First-principles data

- ZnIn2S4 [P63mc]: r²SCAN+D3(BJ) volume 22.7 Å³/atom; vs measured: volume 22.63 Å³/atom (diffraction)
- cubic NaCaIrH6 [#216], neutral Vac_H defect, 72-atom cell, from the pure elements: HSE06 (remark: doubtful: it includes the strain energy of another functional's geometry) formation energy 1.70 eV